Q: What does r2SCAN+SOC give for Sc3Rh2Pt (P4/mmm) (remark: doubtful: the k-mesh, or the interpolation on it, may be too coarse)?
A: The near-Fermi-level density of states (DOS, window half-width ≈ 0.2 eV) is 0.426 states/eV per atom.

Task: estimate the DFT-PBEsol result for MnCo7 (No. 225) ((110)-plane biaxial strain: +0.5%).
Answer: near-Fermi-level density of states (DOS, window half-width ≈ 0.2 eV) 1.380 states/eV per atom, spin polarization P close to the Fermi level -30.10 %, highest spin magnetic moment among all atomic sites 2.209 μB, E(ε) − E(0) 0.569 meV/atom and ⟨σ_∥⟩ (tension positive) 1.840 GPa

In experiments on unstrained NpSn3 (AuCu3 type, Pm-3m), the ordered moment is 0.29 μB (for Np, from Mössbauer effect, not neutrons).
Q: What does hybrid DFT (HSE06) give for NpSn3 (No. 123) ((100)-plane biaxial strain: +1.5%)?
A: The near-Fermi-level density of states (DOS, window half-width ≈ 0.4 eV) is 0.431 states/eV per atom and the highest spin magnetic moment among all atomic sites is 3.830 μB.

Task: estimate the HSE06+D3 result for NaGaSe2 (No. 72).
Answer: average electron effective mass 0.33 m_e

Task: estimate the hybrid DFT (HSE06) result for ordered LaAgAl0.5In0.5Ga2 (No. 25).
Answer: Θ_D (elastic) 277.9 K

Experimentally, SnSe (alpha-SnSe, GeS type, orthorhombic Pnma) has a bulk modulus of 31.1 GPa (synchrotron powder XRD in DAC).
Task: estimate the DFT (LDA) result for rock-salt SnSe (Fm-3m).
Answer: compression modulus 59 GPa

Task: estimate the r2SCAN+rVV10 result for Ge5Se6 (No. 166) (constrained to the Sn5Se6 lattice).
Answer: near-Fermi-level density of states (DOS, window half-width ≈ 0.4 eV) 0.414 states/eV per atom

Q: What does PBEsol+DMFT give for RbTiBr3 (No. 194) (-2.4% biaxial strain parallel to (11-20), zero out-of-plane strain)?
A: The largest screened d-shell local moment in the paramagnetic phase is 1.323 μB, the largest equal-time local magnetic moment of any d shell is 1.823 μB and the ratio of the quasiparticle effective mass to the band mass is 3.436.

Task: estimate the DFT (r2SCAN) result for caesium hexafluoroaluminate (No. 139).
Answer: E_f -3.38 eV/atom

Task: estimate the DFT-PBEsol result for LaMnSiN (No. 129).
Answer: wavenumber of the lowest-lying optical phonon at the Brillouin zone centre (negative if imaginary) 101.5 1/cm

Q: What does TM give for SnGeO3 (No. 63)?
A: The average electron effective mass is 0.42 m_e.

Q: What does sX-LDA give for dibismuth triselenide (No. 114)?
A: The lowest photon energy hν with α ≥ 10 μm⁻¹ is 1.759 eV, the R at 589 nm is 47.52 %, the RI at 589 nm is 4.567, the imaginary part of the refractive index at 589 nm is 1.954, the RI at 193 nm is 0.881 and the imaginary part of the refractive index at 193 nm is 1.554.

Task: estimate the r2SCAN+D3(BJ) result for C24H14N2O2S2 (P21/c) (remark: doubtful).
Answer: average electron effective mass 3.52 m_e

Task: estimate the HSE12 result for LaAgZn2 (No. 225).
Answer: near-Fermi-level density of states (DOS, window half-width ≈ 0.2 eV) 0.334 states/eV per atom, Fermi-surface average of v_F 4.922 10⁵ m/s, shear modulus (VRH average) 17.69 GPa, polycrystalline Young's modulus (Hill) 48.52 GPa, C11 88.99 GPa and C12 49.72 GPa

Task: estimate the CHGNet 0.3.0 (machine-learned potential) result for ordered Mg0.5Zn0.5TeO4 (No. 3) (remark: without LO-TO splitting).
Answer: maximum zone-center phonon frequency (no LO-TO splitting) 696 1/cm

Task: estimate the DFT-PBEsol result for Mn2STe (Pmc21) (remark: doubtful).
Answer: E_f -0.05 eV/atom